DFT results

Q: What does GGA-PBEsol give for orthorhombic HfSc$_{3}$Ir$_{2}$ (Fmm2) (on the lattice of HfSc3Co2)?
A: The lowest optical phonon at the zone centre (negative if imaginary) is 83.48 cm⁻¹.

Q: What does GFN1-xTB (tight binding) give for orthorhombic ordered Ga$_{0.75}$Al$_{0.25}$As (Amm2)?
A: The volume is 23 Å³/atom.

Task: estimate the HSE result for orthorhombic BaO$_{2}$ (Immm).
Answer: calculated band gap 4.0 eV

Q: What does HSE give for wolframite-type MgWO$_{4}$ (P2/c)?
A: The calculated band gap is 5.0 eV.
In experiments on it, the band gap is 4.06 eV (wolframite, monoclinic).

Task: estimate the GGA-PBEsol result for tetragonal LaLuV$_{2}$O$_{8}$ (I$\bar{4}$m2).
Answer: transverse speed of sound in a polycrystal 2.817 km/s and elastic Debye temperature 393.1 K

Task: estimate the HSE result for tetragonal Cs$_{2}$ZnF$_{5}$ (P4/mmm) (+1% biaxial strain in the (001) plane).
Answer: energy relative to the unstrained cell 0.517 meV/atom and mean in-plane stress, positive in tension 0.310 GPa

Q: What does rev-vdW-DF2 give for rhombohedral Ca$_{2}$SCl$_{2}$ (R$\bar{3}$m) (remark: doubtful)?
A: The lattice thermal conductivity along the c axis at 300 K is 1.276 W/(m K).

Task: estimate the r²SCAN result for Sc4Zn3Mg (R-3m) (on the lattice of Sc4Zn3Al).
Answer: resistivity from phonons at 300 K (in the basal plane) 33.97 μΩ cm, resistivity from phonons at 300 K (along c) 32.03 μΩ cm, electron-phonon coupling constant λ 0.282 and electrons' mean free path at 300 K 5.181 nm

Task: estimate the LAK result for orthorhombic V$_{2}$TiReS$_{8}$ (Pmm2).
Answer: calculated band gap 0.0 eV

Q: What does r²SCAN give for tetragonal Y$_{3}$Ru$_{2}$In (P4/mmm) (-2% biaxial strain in the (110) plane)?
A: The volume is 21 Å³/atom.

Task: estimate the WC result for tetragonal InB$_{3}$As$_{2}$Sb$_{2}$ (P$\bar{4}$m2).
Answer: density of states within about 0.2 eV of the Fermi level 0.048 states/eV per atom

Task: estimate the PET-OMat-S (machine-learned potential) result for trigonal MgSb$_{2}$C$_{2}$ (P$\bar{3}$m1).
Answer: energy of formation 0.6 eV/atom